Calculations on NbSbBr [P3m1, #156] with DFT (LDA) (remark: doubtful: it includes the strain energy of another functional's geometry) yield a formation energy per atom of -0.48 eV/atom. With DFT-PBE, we obtain for MgIr₂O₄ [Fd3̄m, #227] a min. optical phonon freq. at Γ (imag. as negative) of 127.5 1/cm. Calculations on ordered In₀.₅Ga₀.₂₅Al₀.₂₅N [P3m1, #156] (+1.6% biaxial strain in the (0001) plane) with GFN1-xTB (tight binding) yield a cell volume per atom of 15.2 Å³/atom. With DFT-PBEsol, we obtain for B₃AsSb₂ [I4̄m2, #119] a density of 5.902 g/cm^3, a nearest-neighbor distance averaged over all atoms of 2.183 Å, a lattice parameter along the a axis of 3.594 Å, a length of lattice vector c of 15.29 Å and an average distance from the B site to its 4 nearest neighbors of 2.204 Å. Calculations on Sc₃NiC₄ [Immm, #71] with DFT-PBE yield a lattice parameter along the a axis of 3.446 Å, a unit-cell parameter b of 4.372 Å, a length of lattice vector c of 11.89 Å, a density of 4.478 g/cm^3 and a nearest-neighbor distance averaged over all atoms of 1.875 Å. In the lab, it shows a = 3.411, b = 4.391, c = 11.923 Å (single crystal, single-crystal X-ray diffraction, on the paper's own axes). With PBE0@PBE, we obtain for an isolated sheet of zirconium nitride chloride (+1.5% uniaxial strain in its plane, at right angles to a shortest lattice vector) a computed band-gap energy of 3.83 eV. With AM05, we obtain for Li₆LaYSb₄ [P2/m, #10] (remark: doubtful: it includes the strain energy of another functional's geometry) a formation energy per atom of -0.85 eV/atom. Calculations on LiFeP [P4/nmm, #129] (+3% uniaxial strain along [001]) with DFT (LDA) yield a density of electronic states g(E) within roughly 0.2 eV on either side of the Fermi level of 0.515 states/eV per atom, a strain energy per atom of 3.578 meV atom⁻¹ and a uniaxial stress (+ tensile, − compressive) of 3.117 GPa. Calculations on TiNb₄Ru₅ [P4/mmm, #123] (+1.8% shear strain between [001] and [100]) with DFT-r2SCAN yield a density of electronic states g(E) within roughly 0.2 eV on either side of the Fermi level of 0.976 states/eV per atom, a strain energy per atom of 0.891 meV atom⁻¹ and a shearing stress (τ) of 1.013 GPa. With HSE03, we obtain for alpha-cristobalite silica [P4₁2₁2, #92] (-1.5% biaxial strain in the (001) plane) a computed minimum direct band gap of 7.184 eV. Experiment gives unstrained SiO2 (P42/mnm) an optical gap of 8.75 eV (single crystal, 290 K, optical absorption threshold). Calculations on InGaSTe [Pm] (+1.6% biaxial strain in the (001) plane) with DFT-PBE (remark: doubtful: the k-points may have missed a band edge, or a crossing of bands) yield an electron effective mass of 0.37 mₑ. With AM05, we obtain for ordered PbS₀.₅Se₀.₅ [P4/mmm, #123] (remark: doubtful: it includes the strain energy of another functional's geometry) a total-energy difference E − E_R3m of -193.1 meV atom⁻¹. Calculations on BaPt₂S₃ [P4₁2₁2, #92] (+0.8% biaxial strain in the (001) plane) with HSE06@PBE yield a computed minimum direct band gap of 2.294 eV. Calculations on molybdenum phosphide [P6₃/mmc, #194] with r2SCAN+rVV10 yield a density of electronic states g(E) within roughly 0.2 eV on either side of the Fermi level of 0.405 states/eV per atom and an average Fermi velocity of 6.289 10⁵ m/s. With RPBE, we obtain for hexagonal-diamond germanium (+3% uniaxial strain along [11-20]) a strain energy per atom of 6.811 meV atom⁻¹ and a uniaxial stress (+ tensile, − compressive) of 2.987 GPa. With PBEsol0, we obtain for Mo2Se3Te [P3m1] (-1.6% biaxial strain in the (0001) plane) a computed band-gap energy of 1.73 eV. As measured, Mo2Se3Te (alloy, P63/mmc) has an optical gap of 1.42 eV (1 layer, photoluminescence peak).